At the r2SCAN level, Co2(PO4)F (I41/amd) shows a ΔHf of -2.0 eV per atom. According to LAK, Ca2ZnP2 (Cmc21) has a ΔHf of -1.1 eV per atom. At the r2SCAN level, MoReB (Ima2) shows a ΔHf of -0.3 eV per atom. At the PBE level, Ba2Si (Pnma) shows a ΔHf of -0.3 eV per atom. As measured, it has a formation enthalpy of -107 kJ/mol (powder, Knudsen effusion vapour pressures). At the PBE level, ZrAs (P63/mmc) shows a ΔHf of -1.1 eV per atom. At the PBE level, C1b MnCoSb shows a ΔHf of -0.1 eV per atom. At the r2SCAN level, OsB2 (P63/mmc) shows a ΔHf of -0.2 eV per atom. According to r2SCAN, FeW2O6 (P42/mnm) has a ΔHf of -2.0 eV per atom.